{"formula": "intermetallic SrNi2AuGa", "sg": "P4/nmm, No. 129", "xc": "GGA-PBE", "formation enthalpy [eV atom⁻¹]": -0.27}
{"formula": "PtSi", "sg": "P213", "xc": "PW91", "formation enthalpy [eV atom⁻¹]": -0.43, "experiment": "PtSi (Pnma): formation enthalpy = -120 kJ/mol (298.15 K)"}